Computed values

| compound | space group | case | theory | remark | result | measured |
|---|---|---|---|---|---|---|
| BaMgZn2 | No. 160 | - | r2SCAN+SOC | - | volume 27.5 Å³/atom | - |
| Ba2PtCu | No. 11 | - | PBEsol | - | theoretical band gap 0.00 eV | - |
| Co2PdAl4 | No. 44 | - | HSE06 | - | density of states within about 0.2 eV of the Fermi level 0.331 states/eV per atom | - |
| C17H15AsO4 | P1 | - | rVV10 | doubtful: the cell isn't fully relaxed | mean electron mass 3.48 m_e | - |
| NaCdI3 | No. 148 | biaxial ε∥ = -2%, (0001) plane | r2SCAN | - | mean electron mass 0.32 m_e | - |
| Pt3Si4 | C2/m | - | vdW-DF-cx | - | density of states within about 0.2 eV of the Fermi level 0.341 states/eV per atom | - |
| Ni5AgIn9 | P31m | +2% biaxial strain in the (0001) plane | HSE06 | doubtful | energy relative to the unstrained cell 8.656 meV/atom | - |
| FeIrPt6 | I4/mmm | +2% biaxial strain in the (001) plane | LDA | - | net moment 0.52 μB/atom | - |
| AgH2OCl | No. 51 | biaxial ε∥ = -2%, (001) plane | PBEsol | - | median energy of the optical transitions 8.230 eV; energy relative to the unstrained cell 1.300 meV/atom; mean in-plane stress, positive in tension -0.672 GPa | - |
| Zr2Pd2InP | No. 122 | - | r2SCAN | doubtful | hole mass (harmonic mean over directions) 0.665 m_e | - |
| PbHg4SeTe4 | No. 44 | - | r2SCAN | - | volume 36.5 Å³/atom | - |
| La2SbSe | No. 227 | - | HSE06 | - | density of states within about 0.4 eV of the Fermi level 0.334 states/eV per atom | - |
| MgZnPt6 | Fm-3m | -2.4% biaxial strain in the (111) plane, other dimensions held | HISS | - | density of states within about 0.2 eV of the Fermi level 0.560 states/eV per atom; energy relative to the unstrained cell 31.43 meV/atom; mean in-plane stress, positive in tension -15.53 GPa | - |
| Ag2ZnSnS2Te2 | No. 1 | - | PBEsol | - | energy of formation -0.18 eV/atom | - |
| C7H11NO4 | P21 | at 1 GPa | DD-r2SCANH | - | theoretical smallest direct gap 8.438 eV | - |
| Ta3MoCo2Cu2 | No. 99 | - | SevenNet-l3i5 (machine-learned potential) | - | lowest optical phonon at the zone centre (negative if imaginary) 21.60 cm⁻¹ | - |
| monoclinic CaGe2O5 | - | biaxial ε∥ = -1.2%, (100) plane | r2SCAN | - | volume 11.2 Å³/atom | unstrained CaGe2O5 (P1): volume 11.28 Å³/atom (diffraction) |
| Li4CdN2 | No. 12 | biaxial ε∥ = +2.4%, (0001) plane | HSE06 | doubtful | extinction coefficient at 589 nm 0.000 | - |
| Al4InGaP4As2 | Cm | - | PBEsol | - | hole mass (harmonic mean over directions) 0.257 m_e | - |
| BiSb5Se6Te3 | No. 156 | - | r2SCAN+D3(BJ) | - | theoretical smallest direct gap 0.607 eV | - |
| Ti6C5Se | C2/m | - | SevenNet-0 (machine-learned potential) | - | volume 11.2 Å³/atom | - |
| Pb5S2SeTe2 | No. 12 | - | PET-OMat-S (machine-learned potential) | without LO-TO splitting | top optical phonon 170 cm-1 | - |
| Ga3AlPAs3 | P3m1 | - | PET-OMat-S (machine-learned potential) | - | bulk modulus 65 GPa | - |
| wurtzite ZnTe | - | biaxial ε∥ = -1.5%, (11-20) plane | TASK | - | theoretical smallest direct gap 2.512 eV | ZnTe (P63mc): band gap 2.3 eV (nanostructure, micro-photoluminescence of single nanowires at room temperature) |
| Rh2CoAl2 | No. 139 | - | HSE06 | doubtful: the cell isn't fully relaxed | net moment 0.60 μB/atom | - |
| Hg3ZnTe4 | Pc | - | MACE-MPA-0 (machine-learned potential) | - | shear modulus (Hill average) 15.11 GPa; Young's modulus (Hill average) 39.78 GPa; highest zone-centre vibration of the computed cell 149.6 cm⁻¹; energy relative to the I-42m order 3.518 meV/atom; Poisson's ratio (Hill average) 0.317; longitudinal speed of sound in a polycrystal 2.845 km/s | - |
| Ga7P5Sb2 | No. 160 | - | optB88-vdW | - | volume 23.6 Å³/atom | - |
| Y3TiO6 | R3 | - | r2SCAN+D3(BJ)-ATM | - | volume 13.3 Å³/atom | - |
| UH2O4 | Cmce | - | HSE06 | doubtful | mean electron mass 3.78 m_e | - |
| CsBiS2 | No. 160 | in the CsBiSe2 lattice | GW (G₀W₀@r2SCAN) | - | theoretical band gap 1.88 eV | unstrained CsBiS2 (γ): band gap 1.1 eV |
| PNO2F6 | No. 12 | - | BLYP+D3(BJ) | - | volume 11.1 Å³/atom | - |
| n-butane (C4H10) | - | - | rVV10 | doubtful: two programs disagree under rVV10 | volume 7.2 Å³/atom | - |